| Compound | Symmetry | Case | Functional | Remark | Highest phonon wavenumber at q = 0 (without LO–TO splitting) [cm⁻¹] | measured |
|---|---|---|---|---|---|---|
| ordered Cd0.5Zn0.5Se | P6_3mc | +3% biaxial strain in the (0001) plane | r2SCAN | without LO-TO splitting | 228 | - |
| TaSiC2 | P-4m2 | - | PET-OMat-S (machine-learned potential) | without LO-TO splitting | 711 | - |
| L12 Ni3Ge | - | at 8 GPa | PBEsol | without LO-TO splitting | 320 | - |
| LaIrSi3 (lanthanum iridium silicide) | I4mm | - | MACE-MPA-0 (machine-learned potential) | without LO-TO splitting | 367 | - |
| InSbSe3 | R3m | +1.5% biaxial strain in the (0001) plane, other dimensions held | MACE-MPA-0+D3(BJ) (machine-learned potential) | without LO-TO splitting | 210 | - |
| intermetallic Mn2PtPd | Pmmm | - | SevenNet-0 (machine-learned potential) | not the ground state; without LO-TO splitting | 216 | - |
| CSi7 | Pmm2 | - | GFN1-xTB (tight binding) | without LO-TO splitting | 563 | - |
| Y2ZrO5 (yttrium zirconium oxide) | Cmcm | - | MACE-MPA-0 (machine-learned potential) | without LO-TO splitting | 678 | - |
| hexagonal La2O3 | P-3m1 | +2.25% biaxial strain in the (0001) plane, other dimensions held | PBEsol | without LO-TO splitting | 425 | unstrained La2O3 (P-3m1): highest zone-centre phonon 408 cm⁻¹ (single crystal, Raman spectroscopy) |
| NbGa2 | P6/mmm | - | PET-OMAD-S (machine-learned potential) | without LO-TO splitting | 223 | - |
| Ca2FeNbO6 (calcium iron niobium oxide) | Pmm2 | - | PET-OMat-S (machine-learned potential) | without LO-TO splitting | 749 | - |
| ZrTa5C6 (zirconium tantalum carbide) | P-3m1 | - | PET-OMat-S (machine-learned potential) | without LO-TO splitting | 668 | - |
| Ba2Zr2Se3Te3 | Amm2 | - | PET-OMat-S (machine-learned potential) | without LO-TO splitting | 253 | - |
| Nb2O5 | Pmmn | -2% uniaxial strain along [001] | CHGNet 0.3.0 (machine-learned potential) | without LO-TO splitting | 821 | unstrained Nb2O5 (H, P2/m): highest zone-centre phonon 995 cm⁻¹ (298 K) |
| Ca2SrZr3O9 (calcium strontium zirconium oxide) | P4/mmm | - | SevenNet-l3i5 (machine-learned potential) | without LO-TO splitting | 790 | - |
| ordered Ga0.5Al1.5S3 | R3 | +1.6% biaxial strain in the (0001) plane, other dimensions held | PBE | without LO-TO splitting | 362 | - |